Simulation summary

LiPO3 (lithium metaphosphate) (Ama2, No. 40) was studied in r2SCAN+rVV10, where its volume equals 13.7 Å³/atom. Measurements on LiPO3 (P21/c) find a volume of 11.91 Å³/atom (diffraction).